When CsCl-type PdBe is calculated with GGA-PBEsol, the ρ(300 K) is 9.6 uOhm cm.
When K4MgI6 (Im-3m, no. 229) is calculated with r²SCAN+rVV10, the volume per atom is 44.0 A^3/atom.
We ran r²SCAN+rVV10 on In2ZrS4Cl2 (C2/m, no. 12) and found that its m*_DOS,e is 3.11 m₀, its effective electron mass mn* in the direction of lowest mass is 0.82 m₀, its maximum directional electron effective mass is 3.93 m₀, its energy of the next band above the CBM at the same k-point, relative to the CBM is 0.78 eV, its hole DOS mass is 1.84 m₀ and its minimum eigenvalue of the hole effective-mass tensor is 0.39 m₀.
When cadmium oxyorthosilicate (P-43m, no. 215) is calculated with r²SCAN, the ρ is 6.35 g cm⁻³ and the cohesive energy is 4.23 eV per atom.
When MgHgO2 (R-3m, no. 166) (temperature: 300, bands: hse06, doping: 19) is calculated with Boltzmann transport at a constant relaxation time (r²SCAN's bands fitted to HSE06's, with spin-orbit coupling), the p-type Seebeck coefficient S (10¹⁹ cm⁻³, 300 K, CRTA) is 433 μV/K, the hole conductivity effective mass at 300 K and a carrier concentration of 10¹⁹ cm⁻³ is 2.13 m₀, the Fermi surface complexity factor at a hole concentration of 10¹⁹ cm⁻³ and 300 K is 1.6, the maximum p-type power factor at 300 K (τ = 10 fs) is 17.2 μW/(cm K²), the peak thermoelectric power factor (PF) for holes along the most favourable axis at 300 K with a constant relaxation time of 10 fs is 26.5 μW/(cm K²) and the p-type PF_best/PF_worst at 300 K and the optimal doping for the best axis is 2.1.
When TmAlB4 (Pbam, no. 55) is calculated with r²SCAN (remark: 4f moments left out), the net spin moment is 0.00 Bohr magnetons per atom.
When cuprous thiocyanate (P63mc, no. 186) is calculated with r²SCAN, the ρ is 2.98 g cm⁻³ and the cohesive energy is 4.68 eV per atom. As measured, CuSCN (phase not stated) has a density of 2.846 g/cm³.
We ran r²SCAN+rVV10 on Ba2AuBO3 (P-3m1) and found that its volume per atom is 20.5 A^3/atom.
When CsBeH3 (Pmmn, no. 59) is calculated with r²SCAN+rVV10, the volume per atom is 16.9 A^3/atom.
We ran r²SCAN+D4 on GaAlBr4 (I-42m, no. 121) and found that its ρ is 3.52 g cm⁻³ and its energy relative to competing phases is 13 meV/atom.
When Nb2Te4O13 (P21/c, no. 14) is calculated with r²SCAN+D4, the net spin moment is 0.00 Bohr magnetons per atom.
We ran r²SCAN on Si3P2 (Imma, no. 74) and found that its m*_DOS,e is 0.50 m₀, its effective electron mass mn* in the direction of lowest mass is 0.14 m₀, its maximum directional electron effective mass is 1.43 m₀, its energy of the next band above the CBM at the same k-point, relative to the CBM is 0.66 eV, its hole DOS mass is 0.83 m₀ and its minimum eigenvalue of the hole effective-mass tensor is 0.14 m₀.
We ran GGA-PBEsol on PdGe2 (Pnnm, no. 58) and found that its ΔHf is -0.29 eV per atom.
We ran HSE06+D3 on NaLiTe (Pnma) and found that its volume per atom is 22.1 A^3/atom. Experimentally, it has a volume of 25.07 Å³/atom (diffraction).
We ran r²SCAN on KInMo2O8 (P-3m1, no. 164) (treated as non-magnetic) and found that its ΔHf is -2.13 eV per atom.
When CaGa (Pm-3m, no. 221) is calculated with r²SCAN, the photon-energy span of the hyperbolic band is 0.00 eV and the lowest principal plasma energy is 6.65 eV.
We ran r²SCAN+rVV10 on Ba2HfS4 (I4/mmm, no. 139) and found that its ρ is 5.06 g cm⁻³ and its cohesive energy is 5.61 eV per atom.
When SrCaS2 (R-3m, no. 166) is calculated with HSE06, the ΔHf is -2.32 eV per atom.
We ran r²SCAN+rVV10 on cobalt ditelluride (R-3m, no. 166) and found that its net spin moment is 0.00 Bohr magnetons per atom.
When WOBr3 (Immm) is calculated with GGA-PBEsol, the net spin moment is 0.00 Bohr magnetons per atom.
When KScTe2 (R-3m, no. 166) is calculated with DD-r²SCANH with spin-orbit coupling, the DD-r²SCANH Eg(min. direct) − Eg(fundamental) is 0.56 eV.
When CaHf2S4 (R-3m) is calculated with r²SCAN+rVV10, the computed Eg is 0.00 eV.
When La3Si4 (Immm, no. 71) is calculated with GGA-PBEsol, the ΔHf is -0.78 eV per atom.
When BaNi2Ge (Pnma, no. 62) is calculated with r²SCAN, the volume per atom is 18.9 A^3/atom.